We ran PBEsol on GaAl2 in P-3m1 (+3% uniaxial strain along [0001]) and found that its lowest q = 0 optical phonon frequency ν_opt (minus sign if imaginary) is 59.38 cm^-1. When Al4CoNiIr2 in Cmmm, orthorhombic is calculated with PBEsol, the mass density is 10.15 g/cm^3, the avg. NN distance r_NN is 2.502 angstrom, the lattice parameter a is 5.888 angstrom, the cell length b is 11.53 angstrom, the lattice constant c is 2.940 angstrom and the mean distance d_avg of the 8 nearest atoms from the Co site is 2.473 angstrom. When ordered Mg0.25Zn0.75O in P3m1, trigonal (+2.4% (11-20) biaxial strain, out-of-plane dimension fixed) is calculated with PBE0@PBE, the calculated direct gap E_g,dir is 3.555 eV. Experiment gives Mg0.25Zn0.75O (alloy, P63mc) a band gap of 3.83 eV (film, optical absorption). We ran HSEsol on PZT 50/50 in Pmm2, orthorhombic (external pressure of 10 GPa) and found that its calculated direct gap E_g,dir is 3.503 eV. When tetragonal copper mercury iodide ((100) in-plane biaxial strain of +2.4%) is calculated with PBEsol, the orientationally averaged effective hole mass (harmonic average) is 0.365 mₑ, the strain-induced change in total energy is 2.207 meV atom⁻¹ and the mean biaxial stress (tension positive) is 0.480 GPa. When NbTiO4 in I-4m2, tetragonal is calculated with PBEsol (remark: doubtful: it includes the strain energy of another functional's geometry), the energy per atom referenced to the Pmn21 structure is 25.92 meV atom⁻¹. When alpha-boron suboxide (-1.5% [0001] uniaxial strain) is calculated with r2SCAN, the CBM effective mass is 0.33 mₑ. We ran PBE on B2 ZnEr (+1% [110] uniaxial strain) and found that its density of states within about 0.2 eV of the Fermi energy is 7.986 states/eV per atom, its avg. Fermi velocity v_F is 0.468 10⁵ m/s, its near-E_F spin polarization is -92.23 % and its largest atomic spin magnetic moment is 2.403 μB. We ran PBEsol on potassium lutetium sulfide in R-3m, rhombohedral (remark: without LO-TO splitting) and found that its ω_max(Γ) is 281 cm^-1. As measured, it has a highest zone-centre phonon of 287 cm⁻¹ (single crystal, 300 K, Raman). We ran PET-OMAD-S (machine-learned potential) on VInSr2S6 in Pmm2, orthorhombic and found that its bulk elastic modulus is 49 GPa. We ran LDA on GeBi2Te4 in R-3m, rhombohedral and found that its lowest q = 0 optical phonon frequency ν_opt (minus sign if imaginary) is 33.62 cm^-1. We ran HSE06 on K2FCl in P4/mmm and found that its calculated band gap is 6.96 eV.